tetragonal B₂NNi₂Sr (I4/mmm) was studied in DFT (PBEsol), where its bulk elastic modulus equals 163 GPa.
tetragonal CaMn₂NSi₂ (I4/mmm) was studied in MACE-MPA-0 (machine-learned potential) (remark: not the ground state), where its lowest zone-center optical phonon frequency (negative if imaginary) equals 132.3 1/cm.
trigonal F₆In₂Zr (P3̄m1) was studied in r2SCAN meta-GGA, where its electron band mass equals 0.60 m_e.
Within HSE06 hybrid DFT, cubic In₂NPt₆ (Fm3̄m) is found to have a V/N of 15 Å³/atom.
monoclinic ordered LuInSe₂.₅S₀.₅ (Cm) was studied in HSE06+D3(BJ), where its electron band mass equals 0.19 m_e.
ZrTiNSe (R3m) was studied in PET-OMat-S (machine-learned potential), where its lowest zone-center optical phonon frequency (negative if imaginary) equals 163.1 1/cm.
Within DFT (PBEsol), Cu2GeS2Se (Imm2) is found to have a ΘD (elastic) of 323.4 K.
Within rev-vdW-DF2, γ-GaSe (R3m) is found to have a V/N of 25 Å³/atom. Measurements on GaSe (P63/mmc) find a volume of 24.24 Å³/atom (diffraction).
trigonal AlNi₄ZnZr₂ (P3̄m1) was studied in PET-OMat-S (machine-learned potential) (remark: without LO-TO splitting), where its highest-frequency Γ mode without LO–TO splitting equals 345 1/cm.
orthorhombic ordered Ga₀.₅Al₀.₅BAs₂ (Amm2) was studied in DFT (PBEsol), where its enthalpy of formation equals 0.0 eV/atom.
Within DFT (PBEsol), trigonal Al₃NiTi₂ (P3m1) (on the lattice of Ti2AgAl3) is found to have a D(E) averaged from about 0.2 eV below to about 0.2 eV above EF of 0.841 states/eV per atom.
Within r2SCAN meta-GGA, tetragonal Al₂As₃Ga (I4̄m2) (-2% uniaxial strain along [001]) is found to have a V/N of 23 Å³/atom.